When AlAs (F-43m) is measured, the smallest direct gap is 3.01 eV (300 K) and the band gap is 2.13 eV (indirect). When 6H-AlAs is calculated with HSE06, the calculated minimum direct band gap is 2.76 eV and the calculated band gap in the presence of spin-orbit coupling is 2.20 eV.

We ran HSE06 on BHS (space group R3m) and found that its calculated minimum direct band gap is 5.82 eV.

When NaGeB3 (space group Pnnm) is calculated with r²SCAN, the calculated minimum direct band gap is 2.73 eV.

We ran HSE06 on BaYbHf2O6 (space group Pmn21) and found that its calculated minimum direct band gap is 2.32 eV.

We ran HSE06 on TlSiSe3 (space group R-3) and found that its calculated minimum direct band gap is 1.02 eV.

We ran r²SCANh on LiMgNbO4 (space group Imma) and found that its calculated minimum direct band gap is 4.16 eV, its calculated band gap in the presence of spin-orbit coupling is 4.13 eV, its density ρ is 3.98 g/cm^3 and its energy relative to competing phases is 76 meV atom⁻¹.

When CaP3NOF18 (space group P1) is calculated with HSE06, the calculated minimum direct band gap is 4.38 eV.

We ran HSE06 on ScZrV2O6 (space group R3) and found that its calculated minimum direct band gap is 1.07 eV.

When WLuB4 (space group Pbam) is calculated with HSE06, the calculated minimum direct band gap is 0.57 eV.

When LiVCl6 (space group R-3) is calculated with HSE06, the calculated minimum direct band gap is 1.66 eV.

When SnSr2O4 (Cmce) is measured, the optical gap is 4.6 eV (roughly, at an unstated temperature, by optical absorption). When SnSr2O4 (space group P-62m) is calculated with HSE06, the calculated minimum direct band gap is 4.05 eV.

We ran HSE06 on Be2PN3 (space group Cmc21) and found that its calculated minimum direct band gap is 6.50 eV, its density ρ is 3.25 g/cm^3 and its energy relative to competing phases is -160 meV atom⁻¹.